Se2 Te2 V1 W1 (P3m1, No. 156), in the unit cell of WMoSe<sub>2</sub>Te<sub>2</sub>; rev-vdW-DF2; magnetization M 0.14 μ_B/atom
Ba1 O6 Re1 Sn1 Sr1 (P3m1, No. 156); PBE; magnetization M 0.10 μ_B/atom
Cs2 F6 Fe1 Na1 (Fm-3m, No. 225), (001) biaxial strain, ε<sub>∥</sub> = -4.5%, ε<sub>⊥</sub> = 0; PBEsol; magnetization M 0.50 μ_B/atom
Co (Fm-3m, No. 225); LDA; magnetization M 1.57 μ_B/atom [experimental value: saturation moment per atom = 1.7 μB (fcc, bulk phase value)]
L12 Fe<sub>3</sub>Pd (Pm-3m, No. 221); revPBE; magnetization M 2.14 μ_B/atom
As1 Mn2 (P4/nmm, No. 129); PBEsol; magnetization M 1.63 μ_B/atom
Fe2Co3Cu3 (P4mm); r2SCAN; magnetization M 1.40 μ_B/atom
Fe1 Pt1 (Pm-3m, No. 221); LDA (remark: not the ground state); magnetization M 1.64 μ_B/atom [experimental value: Fe1 Pt1 (P4/mmm): saturation moment per atom = 1.7 μB (magnetization)]
Au2CoSiO4 (Pc); PBE+U; magnetization M 0.38 μ_B/atom
Pt1 Si1 V1 (F-43m, No. 216), in the unit cell of VNiSi; PBE; magnetization M 0.26 μ_B/atom
N6 Nb4 Ta1 V1 (P4/mmm, No. 123), under 2.5 GPa pressure; WC; magnetization M 0.08 μ_B/atom
O8 Ti3 V1 (C2/m, No. 12); WC; magnetization M 0.08 μ_B/atom
Mn2 O8 S1 Se1 (Amm2, No. 38); r2SCAN; magnetization M 0.83 μ_B/atom
Se1 Te3 V1 W1 (P3m1, No. 156), (0001)-plane biaxial strain: +2.4%; r2SCAN; magnetization M 0.17 μ_B/atom
Mn1 Na2 Ni1 O4 (I-4m2, No. 119), (100)-plane biaxial strain: -1.6%; PBE; magnetization M 0.41 μ_B/atom
Al1 Fe1 O6 Y2 (Fm-3m, No. 225), under 20 GPa pressure; PBE; magnetization M 0.10 μ_B/atom
Fe7PdB4 (Amm2), at 2.5 GPa; optB86b-vdW; magnetization M 1.10 μ_B/atom
Co1 Fe1 Ni2 (Pmma, No. 51), (001)-plane biaxial strain: +1.6%; r2SCAN; magnetization M 1.49 μ_B/atom
CrVBi2 (P-3m1); PBEsol; magnetization M 1.19 μ_B/atom
KCo3F7 (C2/c); PBE+U; magnetization M 0.82 μ_B/atom
Ni3 O6 S1 (R3, No. 146), ferromagnetic; PBE; magnetization M 0.60 μ_B/atom
Co6 Ni1 Pd1 (Pm, No. 6), (001)-plane biaxial strain: -3%; PBEsol; magnetization M 1.34 μ_B/atom
L10 FePd (P4/mmm), at 1.5 GPa; LDA; magnetization M 1.57 μ_B/atom [experimental value: Fe0.5Pd0.5 (alloy, Fm-3m) at ambient pressure: saturation moment per atom = 1.604 μB]
Co2 Rh1 (C2/m, No. 12), -1% [010] uniaxial strain; LDA; magnetization M 1.02 μ_B/atom